formula & symmetry & system & measured & method & remark & result \\
\hline
orthorhombic CsZnI$_{3}$ & Cmc2$_{1}$, No. 36 & - & - & r²SCAN+D3(BJ)-ATM & - & mean electronic dielectric constant ε$_{∞}$ 3.378; static refractive index n(0) averaged over directions 1.838 \\
tetragonal SrZrO3 & I4/mcm & - & - & r²SCAN & - & mean electronic dielectric constant ε$_{∞}$ 4.245; static refractive index n(0) averaged over directions 2.060; birefringence Δn (n$_{e}$ − n$_{o}$) 0.026 \\
monoclinic Cu$_{2}$SiS$_{3}$ & - & biaxially strained by -1.5% in the (001) plane & - & r²SCAN+D3(BJ) & - & mean electronic dielectric constant ε$_{∞}$ 8.019; static refractive index n(0) averaged over directions 2.832 \\
rhombohedral SrCd$_{3}$In$_{6}$O$_{12}$Te & R3m, No. 160 & - & - & r²SCAN+D3(BJ)-ATM & doubtful & mean electronic dielectric constant ε$_{∞}$ 3.983; static refractive index n(0) averaged over directions 1.996 \\
monoclinic K$_{5}$NaO$_{2}$S & Cm, No. 8 & - & - & PBEsol & doubtful & mean electronic dielectric constant ε$_{∞}$ 3.414; static refractive index n(0) averaged over directions 1.848 \\
SrNiSeO6 & P312 & - & - & SG4 & doubtful & mean electronic dielectric constant ε$_{∞}$ 5.902; static refractive index n(0) averaged over directions 2.429 \\
triclinic MgIn$_{2}$Se$_{2}$Te$_{2}$ & P1, No. 1 & - & - & PBEsol & doubtful & mean electronic dielectric constant ε$_{∞}$ 8.232; static refractive index n(0) averaged over directions 2.869 \\
tetragonal CaZnTa$_{2}$N$_{2}$O$_{4}$ & I-42m, No. 121 & - & - & r²SCAN & - & mean electronic dielectric constant ε$_{∞}$ 7.846; static refractive index n(0) averaged over directions 2.801 \\
tetragonal Sr$_{2}$Cu$_{2}$MgO$_{2}$Se$_{2}$ & I4/mmm, No. 139 & - & - & AK13 & - & mean electronic dielectric constant ε$_{∞}$ 5.457; static refractive index n(0) averaged over directions 2.336 \\
tetragonal FrGaO$_{2}$ & I-42d, No. 122 & biaxially strained by -1.2% in the (001) plane & - & SG4 & - & mean electronic dielectric constant ε$_{∞}$ 3.835; static refractive index n(0) averaged over directions 1.958; birefringence Δn (n$_{e}$ − n$_{o}$) -0.007 \\
monoclinic Y$_{3}$Tl$_{3}$S$_{3}$TeSe$_{2}$ & Cm, No. 8 & - & - & r²SCAN & - & mean electronic dielectric constant ε$_{∞}$ 7.188; static refractive index n(0) averaged over directions 2.681 \\
tetragonal Li$_{2}$TlGaTe$_{4}$ & I-4, No. 82 & - & - & PBEsol & doubtful & mean electronic dielectric constant ε$_{∞}$ 8.945; static refractive index n(0) averaged over directions 2.991 \\
AgAuTlBiCl6 & R3 & - & - & SG4 & - & mean electronic dielectric constant ε$_{∞}$ 4.534; static refractive index n(0) averaged over directions 2.129 \\
CsLiCdO2 & C2/m & - & - & r²SCAN+D3(BJ)-ATM & - & mean electronic dielectric constant ε$_{∞}$ 3.766; static refractive index n(0) averaged over directions 1.941 \\
tetragonal RbHCl$_{2}$ & I4/mcm, No. 140 & - & - & PBEsol & - & mean electronic dielectric constant ε$_{∞}$ 2.558; static refractive index n(0) averaged over directions 1.599; birefringence Δn (n$_{e}$ − n$_{o}$) -0.122 \\
monoclinic BaAg$_{2}$HfSe$_{2}$S$_{2}$ & C2, No. 5 & - & - & PBEsol & doubtful & mean electronic dielectric constant ε$_{∞}$ 7.790; static refractive index n(0) averaged over directions 2.791 \\
defect stannite zinc indium selenide & - & - & ZnIn2Se4 (I-4): electronic permittivity 6.84 (film, nanostructure, transmittance and reflectance) & r²SCAN+D3(BJ)-ATM & - & mean electronic dielectric constant ε$_{∞}$ 6.815; static refractive index n(0) averaged over directions 2.611 \\
scheelite-type calcium molybdenum oxide & - & - & refractive index 1.974 (powellite, tetragonal, at 589 nm), size of the birefringence 0.011 (powellite, at 589 nm) & r²SCAN+D3(BJ)-ATM & - & mean electronic dielectric constant ε$_{∞}$ 3.775; static refractive index n(0) averaged over directions 1.943; birefringence Δn (n$_{e}$ − n$_{o}$) 0.004 \\
monoclinic Al$_{2}$Ag$_{2}$Se$_{3}$S & Cm, No. 8 & at 2 gigapascals & - & PBEsol & doubtful & mean electronic dielectric constant ε$_{∞}$ 9.690; static refractive index n(0) averaged over directions 3.113 \\
RbCsAg3AuP2 & Cm & - & - & N12 & doubtful & mean electronic dielectric constant ε$_{∞}$ 7.577; static refractive index n(0) averaged over directions 2.753 \\
monoclinic Sr$_{2}$La$_{2}$Ag$_{2}$SeS$_{5}$ & Cm, No. 8 & - & - & PBEsol & doubtful & mean electronic dielectric constant ε$_{∞}$ 7.182; static refractive index n(0) averaged over directions 2.680 \\
tetragonal Mg$_{2}$LaNbO$_{6}$ & I4/m, No. 87 & - & - & HLE16 & - & mean electronic dielectric constant ε$_{∞}$ 4.587; static refractive index n(0) averaged over directions 2.142; birefringence Δn (n$_{e}$ − n$_{o}$) 0.051 \\
RbHgBiCl6 & P312 & - & - & PBEsol & - & mean electronic dielectric constant ε$_{∞}$ 3.265; static refractive index n(0) averaged over directions 1.807; birefringence Δn (n$_{e}$ − n$_{o}$) -0.212 \\
orthorhombic Fr$_{2}$Cu$_{2}$TiTe$_{4}$ & C222, No. 21 & - & - & r²SCAN+D3(BJ) & - & mean electronic dielectric constant ε$_{∞}$ 6.734; static refractive index n(0) averaged over directions 2.595 \\
Cs2SrZn2SeS3 & Cm & - & - & PBEsol & - & mean electronic dielectric constant ε$_{∞}$ 4.790; static refractive index n(0) averaged over directions 2.189 \\
tetragonal Cu$_{2}$CdTiS$_{4}$ & I-42m, No. 121 & [100] axis strained by -1.5%, remaining dimensions unchanged & - & r²SCAN & doubtful & mean electronic dielectric constant ε$_{∞}$ 9.657; static refractive index n(0) averaged over directions 3.107 \\
tetragonal MgZn$_{4}$S$_{3}$Te$_{2}$ & I-4m2, No. 119 & - & - & PBEsol & doubtful & mean electronic dielectric constant ε$_{∞}$ 6.834; average κ$_{L}$ at 300 K 5.180 W/mK; κ$_{ph}$(300 K) perpendicular to the c axis 6.545 W/mK; mean phonon thermal conductivity κ$_{ph}$ at 300 K, excluding phonon-isotope scattering 5.300 W/mK; static refractive index n(0) averaged over directions 2.614 \\
triclinic calcium pyrovanadate (Ca$_{2}$V$_{2}$O$_{7}$) & P-1, No. 2 & [010] axis strained by +3%, remaining dimensions unchanged & - & r²SCAN+D3(BJ) & - & mean electronic dielectric constant ε$_{∞}$ 3.717; static refractive index n(0) averaged over directions 1.928 \\
trigonal SrNiTeO$_{6}$ & P312, No. 149 & - & - & PBEsol & doubtful & mean electronic dielectric constant ε$_{∞}$ 5.471; static refractive index n(0) averaged over directions 2.339 \\
MgSnS3 & Pnma & - & - & PBEsol & doubtful & mean electronic dielectric constant ε$_{∞}$ 10.56; static refractive index n(0) averaged over directions 3.250 \\
orthorhombic CaO$_{3}$ & Aea2, No. 41 & - & - & r²SCAN & - & mean electronic dielectric constant ε$_{∞}$ 3.008; static refractive index n(0) averaged over directions 1.734 \\
KBrI2 & P63/mmc & - & - & r²SCAN+D3(BJ) & - & mean electronic dielectric constant ε$_{∞}$ 3.548; static refractive index n(0) averaged over directions 1.884 \\